DFT results

Task: estimate the r2SCAN result for hexagonal BaInBO3F2 in P63/m.
Answer: atomic volume 13.3 A^3/atom

Task: estimate the rVV10 result for triclinic ZrAuCl6 in P-1.
Answer: atomic volume 25.3 A^3/atom

Task: estimate the vdW-DF2 result for rhombohedral La2IrNi in R3m.
Answer: atomic volume 30.1 A^3/atom

Q: What does HSE06 give for orthorhombic Mg3CdO4 in Pmmm?
A: The atomic volume is 10.4 A^3/atom.

Task: estimate the r²SCAN+rVV10 result for Ba2BiSbO6 in R-3.
Answer: atomic volume 15.6 A^3/atom
In experiments on it, the volume is 15.66 Å³/atom (diffraction).

Task: estimate the MACE-MPA-0 (machine-learned potential) result for trigonal MgZn7O8 in P3m1.
Answer: atomic volume 12.4 A^3/atom

Q: What does HSE06 give for tetragonal Ge5C in I-4m2?
A: The atomic volume is 18.8 A^3/atom.

Task: estimate the r2SCAN result for rhombohedral CdYAsSe in R3m.
Answer: atomic volume 31.5 A^3/atom

Task: estimate the PBEsol result for hexagonal BaMgAs2 in P-6m2.
Answer: atomic volume 27.5 A^3/atom

Q: What does PBEsol give for Ca3AgIn2 in P4/mmm?
A: The atomic volume is 26.3 A^3/atom.

Task: estimate the r2SCAN result for tetragonal YSnAs2 in P4/mmm.
Answer: atomic volume 24.7 A^3/atom

Q: What does r2SCAN give for tetragonal Ti2Pd2Ni2InAl in P-4m2?
A: The atomic volume is 14.5 A^3/atom.